{"formula": "SrAg5", "sg": "P6/mmm, hexagonal", "xc": "PBEsol", "V/N [A^3/atom]": 21, "observed": "volume 21.47 Å³/atom (diffraction)"}
{"formula": "PtCu", "sg": "I4_1/amd, tetragonal", "xc": "EAM (force field)", "V/N [A^3/atom]": 13}
{"formula": "NbWMo", "sg": "I4mm, tetragonal", "xc": "PET-OMat-S (machine-learned potential)", "V/N [A^3/atom]": 17}
{"formula": "La2AlAs3", "sg": "P-6m2, hexagonal", "case": "at 0.5 GPa", "xc": "PET-OMAD-S (machine-learned potential)", "V/N [A^3/atom]": 25}
{"formula": "Pb4SnSe5", "sg": "I4/mmm", "xc": "PET-OMat-S (machine-learned potential)", "V/N [A^3/atom]": 30}
{"formula": "rock-salt GeS", "sg": "Fm-3m", "xc": "SCAN", "V/N [A^3/atom]": 20, "observed": "GeS (Pnma): volume 20.48 Å³/atom (diffraction)"}
{"formula": "cubic CaHfO3", "case": "at 6 GPa", "xc": "r2SCAN", "V/N [A^3/atom]": 13}
{"formula": "CsPbBr3", "sg": "I4/mcm, tetragonal", "xc": "PET-MAD-S 1.6 (machine-learned potential)", "V/N [A^3/atom]": 41, "observed": "CsPbBr3 (Pnma): volume 39.66 Å³/atom (293 K, diffraction)"}
{"formula": "CrN", "sg": "I4/mmm, tetragonal", "case": "at 2.5 GPa", "xc": "PBEsol", "V/N [A^3/atom]": 8, "observed": "CrN (Fm-3m) at ambient pressure: volume 8.92 Å³/atom (diffraction)"}
{"formula": "TiNbCSi", "sg": "R3m, rhombohedral", "xc": "PET-OMat-S (machine-learned potential)", "V/N [A^3/atom]": 14}
{"formula": "Ga3AlSb4", "sg": "R3m, rhombohedral", "xc": "LDA", "V/N [A^3/atom]": 28}
{"formula": "MgCdSc4O8", "sg": "F-43m, cubic", "xc": "WC", "V/N [A^3/atom]": 12}
{"formula": "MoW3", "sg": "Fm-3m, cubic", "xc": "LAK", "V/N [A^3/atom]": 16}
{"formula": "Zr5C3Si2", "sg": "R-3m, rhombohedral", "case": "at 6 GPa", "xc": "r2SCAN", "V/N [A^3/atom]": 15}
{"formula": "In2GeSiO7", "sg": "Cm, monoclinic", "case": "-2% uniaxial strain along [010]", "xc": "SevenNet-l3i5 (machine-learned potential)", "V/N [A^3/atom]": 13}
{"formula": "SnSi5C3Ge3", "sg": "P3m1, trigonal", "case": "-1% uniaxial strain along [0001]", "xc": "GFN1-xTB (tight binding)", "V/N [A^3/atom]": 17}
{"formula": "L12 YPt3", "sg": "Pm-3m, cubic", "xc": "PBEsol", "V/N [A^3/atom]": 17, "observed": "volume 16.84 Å³/atom (diffraction)"}
{"formula": "Sn5Si3", "sg": "P1, triclinic", "case": "-2.4% biaxial strain in the (001) plane", "xc": "LDA", "V/N [A^3/atom]": 24}
{"formula": "B1 VC", "case": "at 12 GPa", "xc": "MACE-MPA-0 (machine-learned potential)", "V/N [A^3/atom]": 9, "observed": "VC (Fm-3m) at ambient pressure: volume 9.14 Å³/atom (diffraction)"}
{"formula": "CuAlO2", "sg": "R-3m, rhombohedral", "xc": "SevenNet-0 (machine-learned potential)", "V/N [A^3/atom]": 9, "observed": "volume 10.04 Å³/atom (diffraction)"}
{"formula": "Sn3SiO8", "sg": "P2, monoclinic", "case": "+1% uniaxial strain along [100]", "xc": "rigid-ion Morse (force field)", "V/N [A^3/atom]": 11}
{"formula": "AuCuSn2", "sg": "P-3m1, trigonal", "case": "-1.6% biaxial strain in the (10-10) plane", "xc": "PBE", "V/N [A^3/atom]": 21}
{"formula": "PbSnI6", "sg": "R3", "case": "-0.8% uniaxial strain along [11-20]", "xc": "MACE-MPA-0+D3(BJ) (machine-learned potential)", "V/N [A^3/atom]": 41}
{"formula": "KPd2As2", "sg": "P4/mmm, tetragonal", "xc": "PBE+U", "V/N [A^3/atom]": 21}